Calculated properties

[DFT-PBE] OsPt2 in Immm: DOS within ~0.2 eV of EF = 1.369 states/eV per atom, average electron speed at the Fermi level = 3.444 10⁵ m/s, GH = 129.7 GPa, Hill-averaged Young's modulus = 340.1 GPa, VRH Poisson's ratio = 0.311, speed of sound (longitudinal, polycrystalline) = 4.710 km/s
[PET-OMat-S (machine-learned potential)] distrontium rhodate in I4/mmm, no. 139, under 9 GPa: volume = 13.2 Å3/atom
[DFT (r2SCAN)] NbNi3 in Pmmn, +2.4% biaxial strain in the (010) plane: volume = 12.4 Å3/atom; vs expt.: unstrained NbNi3 (Pmmn): volume 12.44 Å³/atom (diffraction)
[DFT-PBE] TaSbO5 in I4mm (remark: doubtful): reciprocal of the direction-averaged inverse hole effective mass = 1.498 m_0
[DFT-PBEsol] Co3Fe in C2/m, no. 12, under biaxial strain of -1.2% in the (001) plane: maximum distance from Co to its first-shell neighbors = 2.505 Å, ε⊥ (normal to the (001) plane) = 1.196 %
[B3LYP] cubic PTO in Pm-3m, no. 221, starting symmetry: Pmmm: theoretical band gap Eg = 3.14 eV
[PET-MAD-S 1.6 (machine-learned potential)] TaNbW2As8 in Cm: GH = 77.31 GPa, Hill-averaged Young's modulus = 191.1 GPa, VRH Poisson's ratio = 0.236, speed of sound (longitudinal, polycrystalline) = 4.805 km/s, isotropic aggregate VS = 2.824 km/s, elastic-constant Debye temperature TD = 357.5 K
[DFT-PBEsol] TiWIr2 in P4/mmm: ΔEf = -0.54 eV/atom
[DFT-PBE] YFe3 in R-3m, +0.8% biaxial strain in the (0001) plane: total magnetic moment per atom = 1.41 μB per atom; vs expt.: unstrained YFe3 (R-3m): saturation moment per atom 1.25 μB
[DFT (r2SCAN)] antifluorite potassium selenide in Fm-3m, no. 225: volume = 37.8 Å3/atom; vs expt.: volume 37.69 Å³/atom (diffraction)
[DFT-PBEsol] HfNb2N3 in P-3m1, no. 164, under 5 GPa: DOS within ~0.2 eV of EF = 0.397 states/eV per atom
[GFN1-xTB (tight binding)] AlGaAs2 in P-4m2, no. 115, under biaxial strain of -1.6% in the (001) plane: energy relative to the unstrained structure = 3.034 meV atom⁻¹, mean biaxial stress (tension positive) = -1.361 GPa
[DFT-PBEsol] Mg2Ge2N3Cl3 in R3, no. 146, +3.6% equibiaxial strain in (10-10), other strain components zero: theoretical band gap Eg = 1.62 eV
[DFT-PBEsol] NbVCo3Cu3 in P-4m2, no. 115: volume = 11.7 Å3/atom
[DFT-PBEsol] Pt3NiSiGe3 in Pm, no. 6: ΔEf = -0.53 eV/atom
[DFT-PBEsol] La2BiAlO6 in Fm-3m, no. 225: calculated density = 7.471 g/cm^3, mean distance to the closest neighbouring atom = 2.097 Å, unit-cell parameter a = 8.154 Å, mean bond length between the Bi site and its 6 nearest neighbours = 2.225 Å
[DFT-PBEsol] Co4GeSi3 in R3, no. 146, uniaxially strained by +1% along [0001]: energy relative to the unstrained structure = 0.948 meV atom⁻¹, σ (uniaxial, tension positive) = 2.897 GPa
[DFT-PBE] Zr3NbO8 in P4/mmm, no. 123, under 4.5 GPa: theoretical band gap Eg = 0.00 eV
[DFT-PBE] In2AlGaO6 in R3, -1% biaxial strain in the (0001) plane (remark: without LO-TO splitting): ω_max(Γ) = 643 cm-1
[PET-OMat-S (machine-learned potential)] K2AgFeF6 in Fm-3m, no. 225: volume = 16.5 Å3/atom
[DFT-PBE] SiIn in Fm-3m: DOS within ~0.2 eV of EF = 0.476 states/eV per atom, average electron speed at the Fermi level = 12.39 10⁵ m/s
[WC] aluminum arsenide, uniaxially strained by -2% along [111]: theoretical band gap Eg = 1.23 eV; vs expt.: unstrained AlAs (F-43m): band gap 2.17 eV (298 K)
[DFT-PBEsol] InGaTe2 in I4/mcm, +0.8% uniaxial strain along [001]: average transverse strain = -0.238 %
[r2SCAN+D3(BJ)] Bi2Te3-type indium(III) telluride: DOS within ~0.2 eV of EF = 0.226 states/eV per atom